formula & symmetry & system & functional & remark & theoretical minimum direct band gap [eV] & experimental value \\
\hline
cesium sodium indium chloride & No. 225 & (001) biaxial strain, ε = +0.8% & HSE06@PBE & - & 4.530 & unstrained Cs2NaInCl6 (Fm-3m): optical gap 4.9 eV (powder, UV-vis absorption) \\
ordered CuIn0.5Al0.5O2 & No. 12 & (001) biaxial strain, ε = +1% & hybrid DFT (HSE06) & - & 2.561 & - \\
nantokite (copper(I) chloride) & - & [001] axis strained uniaxially by +1% & GW (G₀W₀@PBE) & - & 1.682 & unstrained CuCl (F-43m): band gap 3.31 eV \\
α-cristobalite silica & - & - & DFT (PBE) & - & 5.617 & SiO2 (P42/mnm): optical gap 8.75 eV (single crystal, 290 K, optical absorption threshold) \\
ordered Ge0.5Si0.5O2 & No. 65 & (001) biaxial strain, ε = +2% & HSE03 & - & 4.411 & - \\
ordered Mg0.5Zn0.5O & No. 31 & [010] axis strained uniaxially by -2% & HSE06@PBE & - & 3.567 & Mg0.5Zn0.5O (alloy, P63mc): band gap 4.5 eV (film) \\
GeSi11 & No. 8 & (001) biaxial strain, ε = -1.6% & DFT (PBEsol) & doubtful: the gap is so narrow that the bands may be crossed or inverted & 0.596 & - \\
wurtzite boron nitride & - & -2.4% [11-20] uniaxial strain, lateral dimensions fixed & GW (G₀W₀@PBE) & - & 10.20 & BN (hexagonal (layered), P63/mmc): smallest direct gap 6.42 eV (film, 300 K, photocurrent excitation spectroscopy) \\
MgO & Fm-3m & - & TPSS & - & 5.146 & band gap 7.7 eV (rock salt) \\
CdZn5O6 & Pmm2 & +2.4% biaxial strain in the (001) plane & DFT (PBE) & - & 0.288 & - \\
MgSnO2 & Pm & - & PBEsol+D3 & - & 1.721 & - \\
buetschliite (K2CaC2O6) & - & -1.5% biaxial strain in (0001), no Poisson relaxation & HSE06@PBE & - & 6.266 & - \\